Task: estimate the GGA-PBEsol result for defect chalcopyrite CdGa2S4 (1.5 GPa) (remark: without LO-TO splitting).
Answer: highest phonon wavenumber at q = 0 (without LO–TO splitting) 372 cm^-1
Measurements on CdGa2S4 (I-4) at ambient pressure find a highest zone-centre phonon of 363 cm⁻¹ (single crystal, room-temperature Raman).

Q: What does GGA-PBEsol give for B2 WMo (Pm-3m)?
A: The incompressibility is 304 GPa.

Q: What does GGA-PBEsol give for ZrSiC2 (P3m1) (remark: doubtful)?
A: The ε(0) is 23.0.

Q: What does r²SCAN give for antiperovskite Sc3AlC (Pm-3m)?
A: The DOS near E_F (about ±0.2 eV) is 0.128 states/eV per atom.

Task: estimate the PBEsol+D3 result for zinc-blende ZnS.
Answer: volume per atom 19.1 Å3/atom
In the lab, it shows a volume of 19.84 Å³/atom (diffraction).

Q: What does GGA-PBEsol give for SrGaSnH (P3m1)?
A: The incompressibility is 44 GPa.

Task: estimate the GGA-PBEsol result for cubic Laves phase HfW2 (+1% axial strain along [111] at fixed cross-section).
Answer: basal-plane ρ_e-ph at 300 K 11.29 μΩ·cm, ρ_c (phonon-limited, 300 K) 11.39 μΩ·cm, EPC constant λ 0.211 and electronic mean free path at T = 300 K 15.05 nm

Task: estimate the rev-vdW-DF2 result for AlBN2 (Cm) (-1% biaxial strain in the (001) plane).
Answer: lattice constant a 5.617 Å, cell parameter along the b axis 2.695 Å, unit-cell parameter c 4.863 Å, ρ 3.055 g cm⁻³, average nearest-neighbour interatomic distance 1.587 Å and shortest Al nearest-neighbour distance 1.842 Å

Task: estimate the GGA-PBEsol result for zinc-blende BeSe (F-43m) (10 GPa).
Answer: computed lowest direct bandgap 4.881 eV
Experiment gives BeSe (zincblende, F-43m) at ambient pressure a smallest direct gap of 5.5 eV (direct gap at zone centre).

Task: estimate the MACE-MPA-0 (machine-learned potential) result for fcc Cu (+0.8% (001) biaxial strain).
Answer: strain energy 0.437 meV/atom and mean in-plane stress (negative in compression) 0.701 GPa

Task: estimate the r²SCAN result for HfZrTiN3 (I4mm).
Answer: DOS near E_F (about ±0.2 eV) 0.334 states/eV per atom, unscreened plasma energy averaged over polarisation directions 6.807 eV, in-plane Drude plasma frequency 7.856 eV, Drude plasma energy ħω_p along the c axis 3.950 eV, orientation-averaged ρλ product 8.331 10⁻¹⁶ Ω m² and ρλ perpendicular to the c-axis 6.492 10⁻¹⁶ Ω m²

Q: What does GGA-PBEsol give for face-centered cubic Li?
A: The second-order elastic constant C44 is 11.42 GPa and the Hill-averaged Poisson ratio is 0.318.
Experimentally, Li (bcc, Im-3m) has a Poisson's ratio of 0.36 (polycrystal, derived from measured elastic moduli).

Task: estimate the GGA-PBEsol result for MoVC2 (P-3m1).
Answer: volume per atom 9.7 Å3/atom

Q: What does PET-OMat-S+D3(BJ) (machine-learned potential) give for rock-salt NaF (Fm-3m) ([110] axis strained uniaxially by -3%)?
A: The volume per atom is 12.2 Å3/atom.
As measured, unstrained NaF (Fm-3m) has a volume of 12.49 Å³/atom (341 K, diffraction).

Q: What does PET-MAD-S 1.6 (machine-learned potential) give for face-centered cubic Ir ([001] axis strained uniaxially by +3.6%)?
A: The volume per atom is 14.5 Å3/atom.
When unstrained Ir (Fm-3m) is measured, the volume is 14.15 Å³/atom (diffraction).

Task: estimate the GGA-PBEsol result for CaRh2Si2 (I4/mmm).
Answer: DOS near E_F (about ±0.2 eV) 0.315 states/eV per atom, polycrystalline shear modulus in the Voigt-Reuss-Hill approximation 82.39 GPa, isotropic Young's modulus in the Voigt–Reuss–Hill (VRH) scheme 205.2 GPa, second-order elastic constant C11 245.7 GPa, second-order elastic constant C12 107.6 GPa and second-order elastic constant C13 76.44 GPa

Q: What does GFN1-xTB (tight binding) give for fluorite-type CoSi2 (Fm-3m) (-1% uniaxial strain along [001])?
A: The strain energy is 0.418 meV/atom and the uniaxial stress (+ tensile, − compressive) is -1.016 GPa.

Q: What does PBE+D3(BJ) give for tetragonal BaO2 (5 GPa)?
A: The hole eff. mass (directional harmonic avg.) is 2.799 mₑ.

Task: estimate the GGA-PBE result for CsCl-type TaMo.
Answer: volume per atom 16.9 Å3/atom

Task: estimate the HSE06@PBE result for Cs2NaBiCl6 (Fm-3m).
Answer: computed E_g 4.67 eV
As measured, it has an optical gap of 3.42 eV (UV-vis absorption).

Q: What does LDA give for Mg3S2 (R32)?
A: The DOS near E_F (about ±0.2 eV) is 0.477 states/eV per atom.

Task: estimate the GGA-PBEsol result for ordered Cd0.25Zn0.75O (P-43m) (remark: doubtful: the gap is so narrow that the bands may be inverted).
Answer: electron effective mass m* 0.06 mₑ

Task: estimate the GGA-PBEsol result for ordered YSc0.5Ga0.5N2 (R-3m).
Answer: electron effective mass m* 0.30 mₑ

Q: What does MACE-MPA-0 (machine-learned potential) give for HfP2 (P6/mmm) (remark: doubtful: the cell is unstable against strain in DFT)?
A: The second-order elastic constant C11 is 187.8 GPa, the second-order elastic constant C12 is 247.2 GPa, the second-order elastic constant C13 is 131.4 GPa, the second-order elastic constant C33 is 286.8 GPa and the second-order elastic constant C44 is -8.96 GPa.

Q: What does BLYP give for NiCuAl (I4mm)?
A: The enthalpy of formation is -0.33 eV per atom.

Task: estimate the GGA-PBEsol result for α-Ti (P6_3/mmc) (6 GPa).
Answer: lattice constant a 2.856 Å, unit-cell parameter c 4.519 Å, ρ 4.979 g cm⁻³, average nearest-neighbour interatomic distance 2.797 Å, shortest Ti nearest-neighbour distance 2.797 Å and largest Ti–ligand distance in the first coordination shell 2.856 Å
In experiments on Ti (hex, P63/mmc) at ambient pressure, the density is 4.51 g/cm³. In experiments on Ti (α, P63/mmc) at ambient pressure, a = 2.951, c = 4.684 Å.

Task: estimate the GGA-PBEsol result for Ti3NbN4 (Pm-3m).
Answer: enthalpy of formation -1.73 eV per atom

Q: What does GW (G₀W₀@PBE) give for B3 AlP ([111] axis strained uniaxially by +1%)?
A: The computed E_g is 2.28 eV.
When unstrained AlP (F-43m) is measured, the band gap is 2.5 eV (300 K).

Q: What does GGA-PBE give for cristobalite-like BPO4?
A: The computed lowest direct bandgap is 7.665 eV.

Task: estimate the optB88-vdW result for YZn (R-3m).
Answer: volume per atom 22.4 Å3/atom
Experiment gives YZn (Pm-3m) a volume of 22.56 Å³/atom (diffraction).

Task: estimate the GGA-PBEsol result for TiNbC2 (P-3m1).
Answer: volume per atom 11.1 Å3/atom

Q: What does r2SCAN+rVV10 give for ordered Sr0.5Ca0.5 (P4/mmm) (remark: doubtful: it includes the strain energy of another functional's geometry)?
A: The mixing enthalpy (reference states: Ca and Sr, both in space group Fm-3m) is 16.09 meV/atom.